Calculations on Ga3 O6 Sc1 (space group Cm, monoclinic) with DFT-PBEsol yield an E_form of -2.31 eV per atom.
Calculations on Pb2SnTiO6 (space group P4/mmm) with DFT-PBE yield an E_form of -1.79 eV per atom.
With DFT (LDA), we obtain for Au1 Li1 S1 (space group Fddd, orthorhombic) a computed direct gap E_g,dir of 1.028 eV.
Calculations on Pt1 Te4 Ti1 (space group P2/m, monoclinic) with DFT-PBE yield a N(E) within ~0.2 eV of E_F of 0.578 states/eV per atom and a largest single-site spin moment (m_max) of 0.000 μ_B.
Calculations on ordered W0.5Mo0.5O3 (space group Cmm2, orthorhombic) (+3% uniaxial strain along [001]) with DFT (r2SCAN) yield an energy relative to the unstrained structure of 2.943 meV/atom and a longitudinal stress in uniaxial tension (+) or compression (−) of 2.300 GPa.
Calculations on Br1 Cl1 Fe1 (space group P4/nmm, tetragonal) with DFT-PBE (remark: doubtful: the result may have an error that comes from the set-up or the analysis) yield a N(E) within ~0.2 eV of E_F of 1.765 states/eV per atom and a spin polarization around the Fermi energy of -99.79 %.
With DFT-PBE, we obtain for ordered Mg0.5Cd0.5Te (space group P3m1, trigonal) (remark: doubtful) a mean high-frequency relative permittivity of 6.826 and a zero-frequency electronic refractive index (directional average) of 2.613.
Calculations on orthorhombic perovskite NaZnF3 (+3% biaxial strain in the (001) plane, other dimensions held) with DFT (r2SCAN) yield an average nearest-neighbor distance of 2.102 Å, a shortest Na–X distance (X in the first shell) of 2.313 Å and a longest Na bond length in the first coordination shell of 2.831 Å.
Calculations on Ru (space group Fm-3m, cubic) with PBEsol+SOC yield a N(E) within ~0.2 eV of E_F of 1.104 states/eV per atom and an average Fermi velocity of 6.581 10⁵ m/s.
Calculations on Bi2 Sb4 Se2 Te7 (space group C2/m, monoclinic) (+1.6% uniaxial strain along [010]) with DFT (LDA) yield an energy relative to the unstrained structure of 1.330 meV/atom and a longitudinal stress in uniaxial tension (+) or compression (−) of 0.866 GPa.
Calculations on B2 YAu with DFT-PBEsol yield a θ_D^el of 208.1 K.
With DFT-PBEsol, we obtain for As1 Li1 Se2 (space group C2/m, monoclinic) (started as P-1) a shortest Li nearest-neighbor distance of 2.705 Å.
With DFT-PBE, we obtain for Hg2SSe (space group R-3m) (on the lattice of Pb2SSe) a N(E) within ~0.2 eV of E_F of 0.614 states/eV per atom, an average Fermi velocity of 3.981 10⁵ m/s, an elastic modulus C11 of 26.79 GPa, an elastic modulus C12 of 13.75 GPa, an elastic modulus C13 of 3.82 GPa and an elastic modulus C33 of 36.77 GPa.
Calculations on C1 O4 Sn1 (space group Cc, monoclinic) with DFT-PBE yield an average volume per atom of 13.5 Å^3/atom.
With DFT-PBEsol, we obtain for ordered NbAs0.75P0.25 (space group C2, monoclinic) an E_form of -0.84 eV per atom.
With DFT-PBE, we obtain for Sc2InGaO6 (space group P-3m1) (+1.5% uniaxial strain along [0001]) an a of 3.394 Å, a c-axis length of 12.78 Å, a ρ of 4.825 g/cm3, an average nearest-neighbor distance of 2.095 Å, a shortest In–X distance (X in the first shell) of 2.246 Å and a longest In bond length in the first coordination shell of 2.246 Å.
Calculations on In2Ga2AlP5 (space group Cm) (+1% biaxial strain in the (010) plane) with DFT-PBEsol yield a longest P bond length in the first coordination shell of 2.564 Å and a lattice strain Δd/d_0 of the (010) planes of -0.611 %.
Calculations on Ti2WNiSi4 (space group Pm) (+1.2% biaxial strain in the (001) plane) with DFT-PBE yield a computed VBM–CBM gap of 0.00 eV.
Experimentally, AlN (F-43m) has a highest zone-centre phonon of 646 cm⁻¹ (film, infrared spectroscopic ellipsometry). Calculations on 3C-AlN with DFT (LDA) (remark: without LO-TO splitting) yield a top zone-centre optical mode of 668 cm^-1.
With r2SCAN+rVV10, we obtain for Ba1 Ge3 O9 Sr2 (space group P4/mmm, tetragonal) (remark: doubtful: it includes the strain energy of another functional's geometry) an E_form of -2.53 eV per atom.
Experimentally, Cs2LiInCl6 (R-3m) has a volume of 28.02 Å³/atom (diffraction). With AM05, we obtain for Cs2LiInCl6 (space group Fm-3m) an average volume per atom of 28.0 Å^3/atom.
Calculations on Br2 H1 Na1 Zn1 (space group Pmmm, orthorhombic) with r2SCAN+D3(BJ) yield an electron band mass of 0.69 m_e.
With DFT (r2SCAN), we obtain for GeSi3O8 (space group C2/m) (+1% uniaxial strain along [001]) a direction-averaged hole mass m_h (harmonic mean) of 1.261 m_e.
With MACE-MPA-0 (machine-learned potential), we obtain for ordered Ga1.5Al0.5O3 (space group R-3, rhombohedral) an energy relative to the ordered R3 structure of 2.418 meV/atom.